Simulation summary

We ran r2SCAN on tetragonal Be4N4Sr3Te (space group No. 125) and found that its electronic permittivity by r2SCAN is 5.40.
When witherite (BaCO3) is calculated with r2SCAN, the electronic permittivity by r2SCAN is 2.69.
When rhombohedral CsF6Nb (space group No. 148) is calculated with r2SCAN, the electronic permittivity by r2SCAN is 2.20.
We ran r2SCAN on orthorhombic CsLiO4W (space group No. 20) and found that its electronic permittivity by r2SCAN is 2.44.
When cubic H6Na2Pt (space group No. 225) is calculated with r2SCAN, the electronic permittivity by r2SCAN is 3.13.
We ran r2SCAN on TlBiO2 (space group P21/m) and found that its electronic permittivity by r2SCAN is 5.79.
When tetragonal BLiO2 is calculated with r2SCAN, the electronic permittivity by r2SCAN is 2.81.
We ran r2SCAN on orthorhombic BeN2Si (space group No. 33) and found that its electronic permittivity by r2SCAN is 4.23.
When wolframite-type GaO4Ta is calculated with r2SCAN, the electronic permittivity by r2SCAN is 4.63.
When cubic O6Pb2TeZn (space group No. 225) is calculated with r2SCAN, the electronic permittivity by r2SCAN is 5.51.
When orthorhombic F3Sc (space group No. 62) is calculated with r2SCAN, the electronic permittivity by r2SCAN is 2.81.
When cubic Cu3LiSe4Ti (space group No. 215) is calculated with r2SCAN, the electronic permittivity by r2SCAN is 7.00.
We ran r2SCAN on tetragonal CaCsSb (space group No. 129) and found that its electronic permittivity by r2SCAN is 5.56.
When Ba(BrO3)2 (space group Fdd2) is calculated with r2SCAN, the electronic permittivity by r2SCAN is 2.78.
We ran r2SCAN on rhombohedral BiI3 and found that its electronic permittivity by r2SCAN is 6.24. In the lab, it shows an electronic permittivity of 7.1 (in the basal plane).
We ran r2SCAN on cubic F6NaSb (space group No. 225) and found that its electronic permittivity by r2SCAN is 1.70.
We ran r2SCAN on rock-salt CaTe and found that its electronic permittivity by r2SCAN is 5.92.
We ran r2SCAN on tetragonal Br2FRb (space group No. 123) and found that its electronic permittivity by r2SCAN is 3.32.
When tetragonal BiBrCaO2 (space group No. 107) is calculated with r2SCAN, the electronic permittivity by r2SCAN is 4.46.
When trigonal CdCuI3 (space group No. 164) is calculated with r2SCAN, the electronic permittivity by r2SCAN is 5.11.
When trigonal BiClS (space group No. 164) is calculated with r2SCAN, the electronic permittivity by r2SCAN is 6.49.
We ran r2SCAN on rutile-type O2Si and found that its electronic permittivity by r2SCAN is 3.26. When O2Si (amorphous) is measured, the electronic permittivity is 2.13 (293 K, square of refractive index).
We ran r2SCAN on BaBr2·H2O (space group P21/m) and found that its electronic permittivity by r2SCAN is 3.07.
When CsCl-type CsH (space group Pm-3m) is calculated with r2SCAN, the electronic permittivity by r2SCAN is 3.36.